Li₅NaP₂ [P3m1], (11-20) face, film thickness 8.6 Å by DFT (PBEsol) -> ionisation energy 3.54 eV
Ta2W [P4/mmm] by MACE-MPA-0 (machine-learned potential) -> V/N 17.5 Å³/atom
Mg₆SbAs₃ [Cm], neutral vacant magnesium site (Va(Mg)) (site 6 of 6), 30-atom cell, chemical potentials of the pure elements by r2SCAN meta-GGA -> formation energy 2.42 eV
SiGe [Cm], bismuth dopant on a germanium site (Bi(Ge)) (site 2 of 6), dopant: Bi, 16.7% by DFT (PBEsol) -> cell parameter a 9.885 Å, b-axis length 3.951 Å, cell length c 15.55 Å, average distance from the impurity site to the 4 nearest atoms 2.678 Å, relative change in mean atomic volume 6.554 %
Sn₃SiGe₄ [P-43m], gallium dopant on a silicon site (Ga(Si)), substituted fraction x = 1/4 by DFT (PBEsol) -> cell parameter a 5.977 Å, average distance from the impurity site to the 4 nearest atoms 2.485 Å, relative change in mean atomic volume 0.375 %
WB (tungsten monoboride) [C2/c], neutral vacant boron site (Va(B)), 32-atom supercell by DFT-LDA -> density of states within about 0.4 eV of the Fermi energy 0.315 states/eV per atom
InScLa₂O₆ [P2₁/c], (0 1 0) face, film thickness 5.7 Å by DFT (PBE) -> average nearest-neighbour interatomic distance 2.119 Å, vertical distance between the film's topmost and bottommost nuclei 4.753 Å, smallest interatomic separation 2.017 Å
VInSe₄ [P2/m], 2D sheet, 1L by PBE+D3(BJ) -> cleaving energy 0.55 J m⁻²
Si₇Ge [R3], gallium dopant on a germanium site (Ga(Ge)), substituted fraction x = 1/4 by GFN1-xTB (tight binding) -> density of states within about 0.4 eV of the Fermi energy 0.271 states/eV per atom
GaAlP₂ [P-4m2], nitrogen dopant on a phosphorus site (N(P)), substituted fraction x = 1/16 by DFT (PBEsol) -> cell parameter a 3.811 Å, cell length c 5.382 Å, average distance from the impurity site to the 4 nearest atoms 2.009 Å, relative change in mean atomic volume -3.713 %
ω-tungsten diboride, neutral vacant boron site (Va(B)) (site 2 of 3), B-rich case, periodic cell with 48 atoms by r2SCAN meta-GGA (remark: doubtful) -> formation energy -0.66 eV
W₂S₃Se [P-3m1], neutral selenium antisite on the sulfur site (Se(S)) (site 2 of 3), 36-atom supercell by PBE0@PBE -> calculated widest band gap in the vicinity of the Fermi level 1.974 eV, calculated energy gap between occupied and unoccupied states 1.974 eV
AlGaInP₃ [Cm], (0 1 0) face, film thickness 7.9 Å by r2SCAN+D3(BJ) (remark: doubtful: it includes the strain energy of another functional's geometry) -> specific surface energy 1.00 J m⁻²
SnTiHf₄S₁₂ [P-1] by vdW-DF-cx -> heat of formation -1.61 eV atom⁻¹
cubic zinc telluride, (1 1 0) face, film thickness 6.6 Å by DFT (PBE) -> ionisation energy 5.25 eV; vs experiment: ionisation energy = 5.76 eV ((110) face)
L12 PdAu3 [Pm-3m] by DFT-LDA (remark: doubtful) -> density of states within about 0.2 eV of the Fermi energy 0.317 states/eV per atom, avg. Fermi velocity v_F 8.361 10⁵ m/s
Ti₂SeS [Imm2] by rVV10 -> density of states within about 0.2 eV of the Fermi energy 0.190 states/eV per atom
MgScAlO4 [R3m], (11-20) surface, 4.9 Å film by DFT (PBEsol) -> specific surface energy 1.47 J m⁻²
Ta2NbN3 [P-6] by DFT (PBE) -> elastic stiffness coefficient c33 632.8 GPa, elastic stiffness coefficient c44 179.4 GPa
LaLuO₃ (lanthanum lutetium oxide) [P3m1] by SevenNet-l3i5 (machine-learned potential) -> heat of formation -3.47 eV atom⁻¹
NbMoSe4, sheet by r2SCAN meta-GGA -> E_vac − E_F 5.65 eV
CoAl (cobalt monoaluminide) [R-3m], ruthenium dopant on a cobalt site (Ru(Co)), substituted fraction x = 1/16 by MACE-MPA-0 (machine-learned potential) -> ΔE_sub -0.23 eV
Al₅Cu₄Fe [P4/mmm], nickel dopant on an iron site (Ni(Fe)), substituted fraction x = 1/4 by DFT (PBE) -> density of states within about 0.4 eV of the Fermi energy 0.311 states/eV per atom
TaAlN₂O [Cc], neutral vacant nitrogen site (Va(N)) (next to 1 Al and 2 Ta), 40-atom cell, chemical potentials of the pure elements by DFT (PBE) -> formation energy 4.32 eV